Crystal, Space group, Method, Remark, Formation energy from the elements [eV per atom], lab value
hexagonal Ba2Zn2SnAs, "P-6m2, #187", hybrid DFT (HSE06), doubtful: it includes the strain energy of another functional's geometry, -0.66, -
tetragonal MgCd2Sn, "P4/mmm, #123", WC, -, -0.08, -
monoclinic cadmium pyroantimonate (Cd2Sb2O7), "C2/m, #12", DFT (r2SCAN), -, -1.37, -
monoclinic MoWTi2Si2Ge6, "C2, #5", rev-vdW-DF2, -, -0.25, -
monoclinic Sc2BN3, "C2/m, #12", r2SCAN+D3(BJ)-ATM, -, -1.21, -
orthorhombic ruthenium monosilicide (RuSi), "Cmcm, #63", DFT (r2SCAN), -, -0.10, RuSi (phase not stated): formation enthalpy = -67 kJ/mol (298 K)
orthorhombic BaSr2CaTe4, "Cmmm, #65", DFT (PBEsol), -, -1.72, -
monoclinic Sn5CdS6, "C2/m, #12", DFT (LDA), doubtful: it includes the strain energy of another functional's geometry, -0.50, -
PtSn, Pnma, DFT (LDA), doubtful: it includes the strain energy of another functional's geometry, -0.55, "PtSn (P63/mmc): formation enthalpy = -117.2 kJ/mol (298 K, direct calorimetry)"
cubic SrTeF6, "Fm-3m, #225", SevenNet-0 (machine-learned potential), -, -2.72, -
NaLiPd3O4, Imm2, r2SCAN+rVV10, -, -1.04, -
Sr2AgAs, R-3m, DFT (r2SCAN), -, -0.81, -